## Sc3PO7 (R3m, no. 160)
MACE-MPA-0 (machine-learned potential) results
B0: 112 GPa

## Al2NP (P3m1, no. 156)
MACE-MPA-0+D3(BJ) (machine-learned potential) results
B0: 124 GPa

## indium gallium aluminum antimonide InGaAlSb3 (P3m1, no. 156)
DFT (PBE) results
B0: 43 GPa

## GeSe2 (I-42d, no. 122)
DFT (PBEsol) results
remark: doubtful: it relaxed to a cell whose proportions differ from the given one's by over 8%
B0: 18 GPa

## antifluorite Li2Te
r2SCAN+D3(BJ) results
B0: 28 GPa

## Sn2CGe (P-4m2, no. 115)
optB88-vdW results
B0: 62 GPa

## B2 NiAl
DFT (r2SCAN) results
B0: 176 GPa
observed: bulk modulus 158 GPa

## yttrium indium nitride YInN2 (R-3m, no. 166)
PET-MAD-S 1.6 (machine-learned potential) results
B0: 186 GPa

## RhCoAl2 (Fm-3m)
SevenNet-0 (machine-learned potential) results
B0: 189 GPa

## PbSi3Ge4 (P-4m2)
MACE-MPA-0 (machine-learned potential) results
B0: 57 GPa

## scandium telluride Sc2Te3 (R-3m, no. 166)
DFT (LDA) results
B0: 38 GPa

## B1 HgTe
PET-OMat-S (machine-learned potential) results
B0: 51 GPa
observed: HgTe (zincblende, F-43m): bulk modulus 44 GPa

## CuPt-ordered GaAs0.5Sb0.5 (R3m, no. 160)
PET-MAD-S 1.6 (machine-learned potential) results
B0: 56 GPa

## Ru2CoNi intermetallic (R-3m, no. 166)
MACE-MPA-0 (machine-learned potential) results
B0: 243 GPa

## ordered Zr0.5Hf0.5N (Pmmn, no. 59)
PET-OMat-S (machine-learned potential) results
B0: 244 GPa

## Al4AsN3 (P-43m)
DFT (PBEsol) results
remark: doubtful: the k-mesh, or the interpolation on it, may be too coarse
B0: 114 GPa

## yttrium indium gallium oxide YInGa2O6 (R3, no. 146)
SevenNet-l3i5 (machine-learned potential) results
B0: 165 GPa

## TaNbCN (Cm)
PET-OMAD-S (machine-learned potential) results
B0: 286 GPa

## C (Fd-3m, no. 227)
rSCAN results
B0: 456 GPa
observed: bulk modulus 420 GPa (diamond, single crystal)

## manganese tin telluride MnSnTe3 (R3, no. 146)
MACE-MPA-0 (machine-learned potential) results
remark: doubtful: it relaxed to a cell whose proportions differ from the given one's by over 8%
B0: 23 GPa

## gallium aluminum antimonide Ga2AlSb3 (Imm2, no. 44)
MACE-MPA-0 (machine-learned potential) results
B0: 51 GPa

## Ga4Sb3Bi (Pmm2, no. 25)
MACE-MPA-0 (machine-learned potential) results
B0: 48 GPa

## rock-salt AlP (Fm-3m, no. 225)
PBE+D3(BJ) results
B0: 110 GPa
observed: AlP (F-43m): bulk modulus 95 GPa

## bismuth ruthenium oxide BiRuO3 (R3m, no. 160)
MACE-MPA-0 (machine-learned potential) results
B0: 117 GPa

## NiCu (P4/mmm), on the lattice of AuCu
MACE-MPA-0 (machine-learned potential) results
B0: 20 GPa

## TaRuAlCo intermetallic (Pmmm, no. 47)
PET-OMat-S (machine-learned potential) results
B0: 207 GPa

## Sc2Ge2S5 (P-3m1, no. 164)
DFT (LDA) results
B0: 54 GPa

## In2Ga5As2Sb5 (Cm)
PET-OMat-S (machine-learned potential) results
B0: 43 GPa

## Pb2SiGeO8 (Pm, no. 6)
SevenNet-l3i5+D3(BJ) (machine-learned potential) results
B0: 139 GPa

## ε-FeSi
DFT (PBE) results
B0: 220 GPa
observed: bulk modulus 160 GPa (B20, powder, neutron diffraction)

## magnesium zinc telluride MgZn5Te6 (Cm, no. 8)
MACE-MPA-0 (machine-learned potential) results
B0: 44 GPa

## LiIn intermetallic (Pm-3m, no. 221)
DFT (PBE) results
B0: 33 GPa
observed: bulk modulus 46 GPa (β-brass type, high-pressure phase, zero-pressure value from fit)